Simulation summary

Q: What does r²SCAN give for Sn2Ge3SiN8 [No. 8] (+1.5% biaxial strain parallel to (001), zero out-of-plane strain)?
A: The energy relative to the unstrained cell is 8.608 meV/atom and the mean in-plane stress, positive in tension is 8.171 GPa.

Q: What does PBE give for HfZrSnS6 [No. 156] (at a pressure of 8 GPa)?
A: The density of states within about 0.2 eV of the Fermi level is 0.453 states/eV per atom.

Q: What does LDA give for a 2D slab of Bi2As4Se6Te3 (remark: doubtful: it includes the strain energy of another functional's geometry)?
A: The energy of formation is -0.04 eV per atom.

Q: What does BLYP+U give for MgMnF4 [No. 65]?
A: The largest spin moment on one atom is 4.692 μB.

Task: estimate the PBEsol result for CuGaW2O8 [No. 3] ((001) plane strained biaxially by +3%).
Answer: lattice constant a 4.736 Å, lattice constant b 5.804 Å, lattice constant c 4.809 Å, density 7.902 g/cm³, mean distance to the nearest neighbour 1.881 Å and shortest distance from W to its first shell of neighbours 1.816 Å

As measured, In3SbP2 (alloy, F-43m) has a highest zone-centre phonon of 295 cm⁻¹ (film, room-temperature Raman scattering).
Q: What does r²SCAN give for In3SbP2 [No. 119] (remark: without LO-TO splitting)?
A: The top optical phonon is 304 cm⁻¹.

Task: estimate the PBE result for TiTa2Si6 [No. 21].
Answer: volume 14.5 Å³ per atom

Q: What does GFN1-xTB (tight binding) give for ordered MoS1.5Se0.5 [No. 31] (+3% biaxial strain parallel to (010), zero out-of-plane strain) (remark: doubtful: it relaxed to a cell whose proportions differ from the given one's by over 8%)?
A: The computed smallest direct gap is 0.619 eV.